DFT results

At the HSE03 level, TiMo5 (P2/m) shows a calculated Eg of 0.0 eV.

At the DFT-HSE06 level, Cd2Sc3InO8 (R-3m) (-3.6% (0001) biaxial strain) shows a calculated Eg of 4.1 eV.

At the DFT-HSE06 level, BaInO3 (Pm-3m) shows a calculated Eg of 0.0 eV.

In the lab, Ni2B (I4/mcm) shows a band gap of 0 eV (metallic, no gap). According to N12, Ni2B (P-62m) has a calculated Eg of 0.0 eV.

When YInO3 (P63cm) is measured, the band gap is 3.8 eV (powder, diffuse reflectance edge). At the DFT-HSE06 level, YInO3 (R3c) shows a calculated Eg of 4.3 eV.

At the DFT-HSE06 level, Au2Al2SSe3 (C2) shows a calculated Eg of 2.7 eV.

At the DFT-r2SCAN level, K2NiF4-type Rb2ZnF4 (I4/mmm) (remark: doubtful: two programs disagree under PBEsol) shows a calculated Eg of 5.1 eV.

According to DFT-HSE06, TlTeH (P-1) (+0.8% (100) biaxial strain) has a calculated Eg of 0.4 eV.

According to PBEsol+DMFT, L12 Fe3Ga (Pm-3m) (+2% biaxial strain in the (001) plane, other dimensions held) has a calculated Eg of 0.0 eV.

According to DFT-HSE06, LiIrSe2 (P-3m1) (cell parameters taken from LiIrS2) has a calculated Eg of 1.5 eV.

At the DFT-r2SCAN level, Ba2MgInZn2Ga4 (C222) (-0.5% (001) biaxial strain) shows a calculated Eg of 0.0 eV.

At the HSE06+D3(BJ) level, PbS2 (R-3m) (cell parameters taken from SnS2) shows a calculated Eg of 0.7 eV.

At the DFT-HSE06 level, ZrReS2Te2 (P3m1) shows a calculated Eg of 0.0 eV.

Experiment gives unstrained NbN (phase not stated) a band gap of 0 eV (a metal, no gap). At the PBEsol+DMFT level, WC-type NbN (P-6m2) (sheared by +2.4% between the [11-20] and [0001] axes) shows a calculated Eg of 0.0 eV.

According to WC, CsPbO6I (P312) (at 10 GPa) has a calculated Eg of 1.9 eV.

Experiment gives unstrained PbS (galena, Fm-3m) a band gap of 0.4 eV. According to optB88-vdW, galena (PbS) (Fm-3m) (-0.5% [110] uniaxial strain) has a calculated Eg of 0.5 eV.